DFT results

Mg₃Se₅Sn₃Te [P3m1] by TASK => computed energy gap 1.4 eV
CuGa₂Ir₂MnTi₂ [P4̄m2] by DFT (PBEsol) => computed energy gap 0.0 eV
Rb2Ra2S3 [C2/m] by HSE06 hybrid DFT => computed energy gap 2.5 eV
Sc₂SeTe₂ [R3̄m], +2.25% [11̄00]/[112̄0] shear strain by DFT-LDA => computed energy gap 0.0 eV
chalcopyrite MgSiAs2 [I-42d] by DD-r²SCANH => computed energy gap 2.0 eV [lab value: band gap 1.83 eV]
AsGaGeSe [P3m1], with the lattice vectors of GeGaAsS by r²SCAN+D3(BJ) => computed energy gap 0.6 eV
O₂SnSr [Pmmn] by DD-r²SCANH => computed energy gap 2.4 eV
BrCd₂ClF₄Rb₂ [I4mm] by WC => computed energy gap 3.0 eV
C₄Si₃Ti [P3m1], +2.4% strain along [0001], no Poisson relaxation by AM05 => computed energy gap 0.8 eV
InN₃Sc₂ [Immm], -1.6% isotropic strain within the (010) plane by HSE06 hybrid DFT => computed energy gap 2.3 eV
α-Sn [Fd-3m], -1.2% biaxial strain in the (001) plane by HSE06 hybrid DFT => computed energy gap 0.0 eV [lab value: unstrained Sn (α (gray tin), Fd-3m): band gap 0.0 eV (zero-gap)]
Ca₈N₂P₂SeTe [Amm2] by r²SCAN0 => computed energy gap 2.5 eV
GeSSe₃Sn [P3m1] by HSE06+D3(BJ) => computed energy gap 0.7 eV
chalcopyrite CdGeAs2 [I-42d] by HSE06 hybrid DFT => computed energy gap 0.5 eV [lab value: band gap 0.57 eV]
GePW₂ [Cmm2] by OFR2 => computed energy gap 0.0 eV
AsNa₂O₈PSr₂ [Amm2] by HSE06 hybrid DFT => computed energy gap 5.5 eV